Computed values

According to DFT (PBEsol), a neutral vacancy on the N sublattice (site 1 of 3) in N6Ti5Zr (space group P-3m1, No. 164) (48-atom cell) has a mean outward shift of the defect site's first shell of neighbours of 0.053 Å and a largest shift of a host atom of 0.080 Å. According to revPBE, Pb substituting for In in In (space group Im-3m) (1 in 32) (remark: doubtful: the k-mesh, or the interpolation on it, may be too coarse) has a density of states within about 0.4 eV of the Fermi level of 0.572 states/eV per atom. According to DFT (PBE), BiGa3O7 (space group R3m, No. 160) has a volume of 12.8 Å³ per atom. Experiment gives Pt2V (Immm) a formation enthalpy of -111.6 kJ/mol (direct synthesis calorimetry at 1473 K). At the DFT (PBE) level, MoPt2-type Pt2V shows a formation energy of -0.56 eV per atom. At the DFT (PBE) level, HfMoN2(11-20) surface (space group P-6m2, No. 187) (5.4 Å film) shows a density of states within about 0.2 eV of the Fermi level of 0.237 states/eV per atom. According to PBE+D3(BJ), a nanosheet of LaTe6Y (space group Amm2, No. 38) (1 layer) has a density of states within about 0.2 eV of the Fermi level of 0.227 states/eV per atom. According to r2SCAN+D3(BJ)+SOC, Ba2N(11-20) surface (space group R-3m, No. 166) (10.1 Å film) has a density of states within about 0.2 eV of the Fermi level of 0.413 states/eV per atom. According to rSCAN, a neutral As vacancy in Ga4As3P (space group P-43m) (32-atom cell, from the pure elements) (remark: doubtful: it includes the strain energy of another functional's geometry) has a formation energy of 3.80 eV. According to r2SCAN meta-GGA, a neutral Al vacancy in Ti2GaAl (space group Cmmm) (32-atom cell, from the pure elements) (remark: doubtful: it includes the strain energy of another functional's geometry) has a formation energy of 2.76 eV. According to HSE06@PBE, Al replacing In in Ga3InSSe3 (space group P3m1, No. 156) (1 in 4) has a calculated widest gap near the Fermi level of 1.490 eV and a calculated gap between filled and empty levels of 1.490 eV. At the DFT-LDA level, CoFe (space group Pm-3m, No. 221) (remark: doubtful) shows a mean Fermi velocity of 3.099 10⁵ m/s. At the DFT (PBEsol) level, In3GaTe4 (space group I422) (remark: doubtful: it includes the strain energy of another functional's geometry) shows an energy of mixing from InTe and GaTe in the I4/mcm structure of 24.21 meV/atom. According to DFT (PBEsol), neutral Ga on the Al site (site 2 of 2) in Al2As5GaIn2 (space group Cm, No. 8) (30-atom cell, from the pure elements) (remark: doubtful) has a formation energy of 0.27 eV. At the DFT (PBE) level, CdS3Zn2 (space group P3m1, No. 156) shows a lattice constant a of 3.952 Å and a lattice constant c of 9.785 Å. According to DFT (PBE), the (11-20) surface of Ga2AlAsSb2 (space group P3m1) (8.5 Å film) has an ionization potential of 4.65 eV. At the DFT (PBE) level, a (100) slab of BaGeMg (about 12 Å thick, with Ag for the outermost Mg) shows a calculated band gap of 0.00 eV. At the DFT-LDA level, TiW (space group Cmmm) shows a lattice constant a of 3.117 Å, a lattice constant b of 4.509 Å and a lattice constant c of 4.348 Å. At the SevenNet-0 (machine-learned potential) level, Al2Bi2O7Rb2 (space group P-3m1, No. 164) shows a volume of 19.7 Å³ per atom. According to r2SCAN meta-GGA, S replacing N (next to 1 Hf, 3 Ti and 2 Zr) in HfN6Ti3Zr2 (space group Cm, No. 8) (8.33% S) has a density of states within about 0.4 eV of the Fermi level of 0.366 states/eV per atom. In experiments on the (110) surface of GaSb (F-43m), the ionisation energy is 4.76 eV (single crystal, (110) face, photoelectric threshold). At the DFT-LDA level, zincblende GaSb(110) surface (8.6 Å film) shows an ionization potential of 4.70 eV. According to DFT (PBE), a neutral vacancy on the Se sublattice in a sheet of GaSe (36-atom cell, Ga-rich) has a formation energy of 1.54 eV. According to DFT-LDA, a nanosheet of 4H-CdI2 (space group P6_3mc, No. 186) (2 layers) has a mean electron effective mass of 0.41 electron masses. According to DFT (PBEsol), a neutral vacancy on the Zn sublattice in chalcopyrite As2GeZn (32-atom cell) has a mean outward shift of the defect site's first shell of neighbours of -0.295 Å and a largest shift of a host atom of 0.305 Å. At the DFT (PBEsol) level, the (10-10) surface of LaPd2Zn (space group P63/mmc) (7.6 Å film) shows a surface energy of 1.59 J/m².